Calculated properties

Calculations on the (110) surface plane of SnAuCu in F-43m (10.7 Å thick layer) with HSEsol (remark: doubtful) yield a density of states within about 0.2 eV of the Fermi level of 0.332 states/eV per atom.
Calculations on Pd substituting for Pt in TaPt in P4/nmm (1 in 16) with r2SCAN yield a density of states within about 0.4 eV of the Fermi level of 0.459 states/eV per atom.
Calculations on the (0001) surface of Ru2Co in P-3m1 (12.6 Å film) with HSE06 (remark: doubtful: it includes the strain energy of another functional's geometry) yield a surface energy of 2.57 J/m2.
Calculations on Na substituting for Si (site 2 of 2) in alpha-Si3N4 in P31c (1 in 24) with MS1 yield a net spin moment of the cell of 3 μB and a largest spin moment on one atom of 0.500 μB.
Calculations on Au3Ba6As2P in Immm with PBEsol yield a formation energy of -0.93 eV/atom.
Calculations on the (100) surface plane of PtCoFe in I4mm (6.7 Å thick layer) with HSE12s yield a density of states within about 0.2 eV of the Fermi level of 0.293 states/eV per atom, a spin polarisation near the Fermi level of -22.67 % and a largest spin moment on one atom of 3.523 μB.
Calculations on Sr3Pt4Ge2 in C2/m with PBEsol yield a formation energy of -0.80 eV/atom.
With HSEsol, we obtain for LaPt2PdSi2 in P-3m1 a density of states within about 0.2 eV of the Fermi level of 0.374 states/eV per atom.
Calculations on AlCsSe2 in Ama2 with r2SCAN yield a calculated widest gap near the Fermi level of 3.262 eV and a calculated gap between filled and empty levels of 3.262 eV.
Calculations on magnesium substituting for bismuth (Mg_Bi) in Bi4Au2Ba in P42/mnm (Mg doping level: 12.5%) with r2SCAN yield a density of states within about 0.4 eV of the Fermi level of 0.406 states/eV per atom.
Calculations on the (001) surface plane of Rh6VTi5 in Immm (12.1 Å thick layer) with r2SCAN yield a surface energy of 2.31 J/m2.
With HISS, we obtain for the (010) surface of Ca2PtP in Amm2 (6.4 Å film) a calculated band gap of 0.00 eV.
Calculations on Ta2Se in P4/nmm with r2SCAN+D3(BJ)+SOC yield a calculated band gap of 0.00 eV. When it is measured, the band gap is 0 eV (a metal, no gap).
With r2SCAN, we obtain for AuCo2Se4 in I41/amd a density of states within about 0.4 eV of the Fermi level of 0.409 states/eV per atom.
Calculations on the (001) surface plane of Al2ZnAu8 in P-1 (13.2 Å thick layer) with r2SCAN yield a mean distance to the nearest neighbour of 2.582 Å, a distance between the film's outermost nuclei of 10.97 Å and a shortest distance between two atoms of 2.511 Å.
With SevenNet-0 (machine-learned potential), we obtain for Cr2W4NbZrN4 in I4mm a transverse speed of sound in a polycrystal of 2.722 km/s and an elastic Debye temperature of 401.5 K.
With OFR2, we obtain for Pd2MnO6 in P-31m (remark: doubtful: it includes the strain energy of another functional's geometry) a formation energy of -0.94 eV/atom.
Calculations on silicon substituting for boron (Si_B) in CsB3H3 in Fm-3m (1/24 substitution) with PBEsol (remark: doubtful) yield a net spin moment of the cell of 0.251 μB and a largest spin moment on one atom of 0.022 μB.
Calculations on HgMnRb2Cl6 in Fm-3m with r2SCAN (remark: not the ground state) yield a mean electron effective mass of 0.28 m_e.
With LDA, we obtain for the (110) surface of Ca3Mg2Al in P4/mmm (10.8 Å film) (remark: doubtful: it includes the strain energy of another functional's geometry) a surface energy of 0.74 J/m2.
Calculations on copper(II) oxide in Fm-3m with r2SCAN-L yield a density of states within about 0.4 eV of the Fermi level of 0.765 states/eV per atom.
With rVV10, we obtain for a neutral vanadium monovacancy (v_V) (7-fold site) in trivanadium heptoxide in Pmmn (cell size N_atoms = 40) a net spin moment of the cell of 1 μB.
Calculations on GaAlNb6 in Pm-3 with HSE06 yield a volume of 17.1 Å³/atom.
Calculations on NiBaGe2 in P21/m with PBEsol yield a calculated band gap of 0.00 eV.
With PBEsol, we obtain for a neutral Au-on-Pd antisite in Pd6AuSn12 in R-3 (38-atom cell, from the pure elements) a formation energy of 0.63 eV.
Calculations on the (001) surface of YScPd in Pnma (12.5 Å film) with HSE06 yield a calculated band gap of 0.00 eV.
Calculations on Al3N2P in Cmc21 with TM yield a volume of 12.9 Å³/atom.
With r2SCAN, we obtain for germanium substituting for silicon (Ge_Si) (3-fold site) in Yb3Si5 in P31m (1/15 substitution) a lattice constant a of 6.636 Å, a lattice constant c of 4.140 Å, a mean distance from the doped site to its 3 nearest neighbours of 2.467 Å and a change in volume per atom of -0.014 %.
With PET-OMat-S (machine-learned potential), we obtain for NiTaO4 in I41md (remark: without LO-TO splitting) a highest zone-center phonon frequency of 811 cm-1.
Calculations on the (100) surface plane of copper bismuthate in I4/mmm (7.8 Å thick layer) with PBEsol yield a work function of 5.05 eV. In experiments on Bi2CuO4 (P4/ncc), the work function is 5.79 eV (film, UPS secondary-electron cutoff).
Calculations on TaTiVC3 in P3m1 with r2SCAN yield a lattice constant a of 3.067 Å and a lattice constant c of 7.425 Å.
With PBEsol+D3(BJ), we obtain for zinc substituting for mercury (Zn_Hg) (next to 2 Se and 2 Te) in Hg2Cd3Se4Te in P1 (1/6 substitution) (remark: doubtful: it includes the strain energy of another functional's geometry) a substitution energy of -0.69 eV.